{"formula": "Zn3SSeTe", "sg": "Imm2", "case": "-1.5% uniaxial strain along [010]", "xc": "vdW-DF", "electron effective mass [m₀]": 0.13}
{"formula": "CuCoSnSe4", "sg": "Imma, no. 74", "case": "+3% biaxial strain in (001), no Poisson relaxation", "xc": "HSE06", "mean NN distance [angstrom]": 2.495, "distance from selenium to the closest atom in its first coordination shell [angstrom]": 2.438, "distance from Se to its farthest first-shell neighbor [angstrom]": 2.708}
{"formula": "Pb4S3Te", "sg": "C2/m, no. 12", "case": "ε_[100] = -0.75%, uniaxial", "xc": "r2SCAN", "calculated smallest valence-to-conduction band gap at the same k-point [eV]": 0.811}
{"formula": "TiNi2Pt", "sg": "P4/mmm, no. 123", "xc": "rSCAN", "⟨vF⟩ [10⁵ m/s]": 2.509}
{"formula": "CuPtO3", "sg": "R-3, no. 148", "xc": "LDA", "remark": "doubtful: it includes the strain energy of another functional's geometry", "formation energy per atom [eV atom⁻¹]": -0.80}
{"formula": "Fe5Sn2Si", "sg": "Cmmm, no. 65", "case": "ε_[010] = +1.5%, uniaxial", "xc": "r2SCAN", "remark": "not the ground state; doubtful: it relaxed to a cell whose proportions differ from the given one's by over 8%", "mean atomic volume [Å^3/atom]": 14.3}
{"formula": "MnSTe", "sg": "F-43m, no. 216", "xc": "PBEsol", "lowest q = 0 optical phonon frequency ν_opt (minus sign if imaginary) [cm^-1]": 103.4}
{"formula": "C4N5Te3", "sg": "P-1, no. 2", "xc": "r2SCAN+D3(BJ)", "calculated band-gap energy [eV]": 0.00}
{"formula": "CBr4N2S3", "sg": "Pna21, no. 33", "case": "at a pressure of 3 GPa", "xc": "r2SCAN+D3(BJ)", "mean atomic volume [Å^3/atom]": 20.5}
{"formula": "PdIn2F5", "sg": "P4/mmm, no. 123", "case": "under biaxial strain of +1% in the (001) plane", "xc": "PET-OMat-S (machine-learned potential)", "ΔE vs. the undeformed cell [meV/atom]": 0.410, "average in-plane stress (σxx + σyy)/2 (tensile > 0) [GPa]": 0.323}
{"formula": "ZrTeFI", "sg": "R3m", "case": "on the lattice of ZrTeHI", "xc": "HSE06+D3(BJ)", "electron effective mass [m₀]": 0.41}
{"formula": "PtCu3Al6", "sg": "P3m1, no. 156", "xc": "EAM (force field)", "mean atomic volume [Å^3/atom]": 16.0}
{"formula": "PdPtSi2", "sg": "P4mm, no. 99", "case": "ε_[100] = -0.5%, uniaxial", "xc": "r2SCAN", "density of states within about 0.2 eV of the Fermi energy [states/eV per atom]": 0.180, "⟨vF⟩ [10⁵ m/s]": 7.626, "ΔE vs. the undeformed cell [meV/atom]": 0.130, "uniaxial stress (tension positive) [GPa]": -0.569}
{"formula": "moganite (SiO2)", "case": "ε_[100] = +3%, uniaxial", "xc": "GLLB-SC", "calculated smallest valence-to-conduction band gap at the same k-point [eV]": 9.993, "experiment": "unstrained SiO2 (P42/mnm): optical gap 8.75 eV (single crystal, 290 K, optical absorption threshold)"}
{"formula": "Tl4C2Te5Se", "sg": "C2, no. 5", "xc": "PBEsol", "remark": "doubtful: the gap is so narrow that the bands may be inverted", "directional harmonic mean hole mass ⟨1/mh*⟩⁻¹ [m₀]": 0.508}
{"formula": "Co2NiGa", "sg": "P4/mmm", "xc": "r2SCAN", "lattice parameter along the a axis [angstrom]": 3.447, "lattice parameter c [angstrom]": 3.832, "ρ_calc [g/cc]": 8.983, "mean NN distance [angstrom]": 2.437}
{"formula": "MnCoCd2", "sg": "P4/mmm, no. 123", "xc": "PET-OMat-S (machine-learned potential)", "formation energy per atom [eV atom⁻¹]": 0.28}
{"formula": "LuMoFe", "sg": "Imma, no. 74", "xc": "PBEsol", "magnetic moment [μB per atom]": 0.28}
{"formula": "CIF3", "sg": "Cmc21, no. 36", "case": "under biaxial strain of -0.75% in the (010) plane", "xc": "HSEsol", "calculated smallest valence-to-conduction band gap at the same k-point [eV]": 4.636}
{"formula": "FeCo4Pd2Pt3", "sg": "Pmm2, no. 25", "case": "at a pressure of 15 GPa", "xc": "PBEsol", "mean atomic volume [Å^3/atom]": 12.2}
{"formula": "MgRh2CoC", "sg": "P4/mmm", "xc": "SevenNet-l3i5 (machine-learned potential)", "lowest q = 0 optical phonon frequency ν_opt (minus sign if imaginary) [cm^-1]": 103.4}
{"formula": "IrMn", "sg": "P4/mmm, no. 123", "case": "under biaxial strain of +1.5% in the (001) plane", "xc": "PBEsol", "magnetic moment [μB per atom]": 0.00}
{"formula": "InBi", "sg": "P4/nmm, no. 129", "case": "ε_[110] = -2%, uniaxial", "xc": "HSE06", "remark": "doubtful: the k-mesh, or the interpolation on it, may be too coarse", "density of states within about 0.2 eV of the Fermi energy [states/eV per atom]": 0.122}
{"formula": "GePb5C5Sn", "sg": "Pmm2, no. 25", "xc": "PBEsol", "calculated band-gap energy [eV]": 0.00}
{"formula": "Ag2CdGeSe3Te", "sg": "Cm, no. 8", "case": "ε_[100] = -1%, uniaxial", "xc": "HSE06", "calculated smallest valence-to-conduction band gap at the same k-point [eV]": 0.780, "ΔE vs. the undeformed cell [meV/atom]": 0.466, "uniaxial stress (tension positive) [GPa]": -0.495}
{"formula": "Na3BrI2", "sg": "Cm, no. 8", "case": "Cm-ordered, unlike-pair fraction 50%", "xc": "PBEsol", "ρ_calc [g/cc]": 2.755, "mean NN distance [angstrom]": 2.915, "lattice parameter along the a axis [angstrom]": 8.371, "b [angstrom]": 14.57, "lattice parameter c [angstrom]": 8.412, "lattice parameter β (conventional cell) [°]": 108.9}
{"formula": "InAl5As4P2", "sg": "P3m1", "case": "at 4 GPa", "xc": "PBEsol", "photon energy at which the absorption coefficient reaches 10 μm⁻¹ [eV]": 2.777, "reflectance (589 nm) [%]": 32.70, "n at 589 nm": 3.671, "optical extinction coefficient at a wavelength of 589 nm": 0.038, "n at 193 nm": 1.196, "optical extinction coefficient at a wavelength of 193 nm": 2.716}
{"formula": "Na4NpO5", "sg": "I4/m, no. 87", "xc": "PBEsol", "bulk modulus K [GPa]": 50}
{"formula": "Hf2TiO", "sg": "Cc, no. 9", "xc": "MACE-MPA-0 (machine-learned potential)", "formation energy per atom [eV atom⁻¹]": -1.42}
{"formula": "Y2V2CSi2", "sg": "C2/m, no. 12", "xc": "optB88-vdW", "calculated band-gap energy [eV]": 0.00}
{"formula": "Ti2V2C3", "sg": "C2/m, no. 12", "case": "-2.25% biaxial strain in (001), no Poisson relaxation", "xc": "PET-MAD-S 1.6 (machine-learned potential)", "ΔE vs. the undeformed cell [meV/atom]": 15.92, "average in-plane stress (σxx + σyy)/2 (tensile > 0) [GPa]": -11.29}
{"formula": "MnNi2", "sg": "Cmcm, no. 63", "xc": "PBEsol", "remark": "not the ground state", "longitudinal sound speed in the polycrystalline material [km s⁻¹]": 6.021, "aggregate shear-wave velocity VS [km s⁻¹]": 3.306, "elastic Debye temperature θD [K]": 501.9}